First-principles data

We ran r²SCAN on monoclinic Ta6SbAs8P3 (No. 8) (long dopant–dopant distance) and found that its a is 9.359 Å, its length of lattice vector b is 10.27 Å, its c lattice constant is 13.47 Å and its closest separation of the Sb atom pair is 5.035 Å.
When Fe substituting for V in TiVO4 (Pca21) (1 in 8) is calculated with HSE (remark: doubtful: the cells may differ in a second way, such as a distortion that only some of them made, so their differences needn't come from the stated change), the a is 5.101 Å, the length of lattice vector b is 5.400 Å, the c lattice constant is 9.119 Å and the lattice volume change on a per-atom basis is 0.676 %.
We ran r²SCAN on Ba substituting for Y in YCuO3 (Pnma) (1 in 8) and found that its a is 6.309 Å, its length of lattice vector b is 6.992 Å, its c lattice constant is 5.286 Å, its ⟨d⟩ from the doped site to its 8 NNs is 2.642 Å and its lattice volume change on a per-atom basis is 3.625 %.
We ran GGA-PBEsol on monoclinic K2NaBP2 (No. 12) and found that its a is 12.43 Å, its length of lattice vector b is 4.936 Å, its c lattice constant is 11.93 Å, its volumetric mass density is 1.829 g/cm3, its avg. NN distance rNN is 2.417 Å and its cell angle beta (conventional cell) is 120.4 °. Experimentally, it has a = 12.561, b = 5.003, c = 12.092 Å (diffraction, on the paper's own axes).
When D022 tantalum trialuminide (No. 139) is calculated with r²SCAN, the a is 3.836 Å and the c lattice constant is 8.506 Å. When it is measured, a = 3.84, c = 8.56 Å (DO22).
When CsNaC2 (Pbcm) is calculated with r²SCAN, the a is 8.320 Å, the length of lattice vector b is 6.895 Å and the c lattice constant is 6.520 Å.
When Sb substituting for S in Zr5S2Se8 (P-1) (1 in 4) is calculated with r²SCAN+D3(BJ), the a is 3.776 Å, the length of lattice vector b is 7.180 Å, the c lattice constant is 14.47 Å, the ⟨d⟩ from the doped site to its 3 NNs is 2.904 Å and the lattice volume change on a per-atom basis is 0.108 %.
We ran r²SCAN on Nb_Ti (8-fold site) in hexagonal pentatitanium trisilicide (Ti5Si3) (No. 193) (on 1 of 30 sublattice sites) and found that its a is 7.454 Å, its c lattice constant is 5.116 Å, its ⟨d⟩ from the doped site to its 8 NNs is 2.630 Å and its lattice volume change on a per-atom basis is 0.355 %.